Simulation summary

ordered Sn₀.₂₅Ge₀.₇₅Se₀.₇₅Te₀.₂₅ in R3m, rhombohedral was studied in DFT-PBEsol, where its V/N equals 24.0 Å^3/atom.
Within r2SCAN+D3(BJ), cubic K₂GeF₆ is found to have a V/N of 14.7 Å^3/atom. Measurements on K2GeF6 (P-3m1) find a volume of 14.13 Å³/atom (diffraction).
Lu₂Cu₂In in P4/mbm, tetragonal was studied in DFT-PBEsol, where its V/N equals 19.2 Å^3/atom.
Within DFT-PBEsol, HfNi₆Si₆ in P6/mmm, hexagonal is found to have a V/N of 12.0 Å^3/atom.
Within DFT-r2SCAN, Ti₅ZnSb₂ in I4/mcm, tetragonal is found to have a V/N of 17.6 Å^3/atom.
Sc₃CuO₆ in P1̄, triclinic was studied in MACE-MPA-0+D3(BJ) (machine-learned potential), where its V/N equals 11.0 Å^3/atom.
Within DFT-PBEsol, Ti₆W₃Co₂Ni in Cmmm, orthorhombic is found to have a V/N of 14.2 Å^3/atom.
Within OFR2, Ba2Pt4AsP in F222 is found to have a V/N of 26.5 Å^3/atom.
Within SevenNet-0+D3(BJ) (machine-learned potential), ZrHf₂Se₆ in P3̄1m, trigonal is found to have a V/N of 24.2 Å^3/atom.
Within PET-OMat-S (machine-learned potential), In3NAsSb in Cm is found to have a V/N of 26.1 Å^3/atom.
Within DFT-PBEsol, BaRuAsF in P4/nmm, tetragonal is found to have a V/N of 20.1 Å^3/atom.
Within DFT-r2SCAN, Sr₄NiPd₃In₄ in Pm, monoclinic is found to have a V/N of 24.5 Å^3/atom.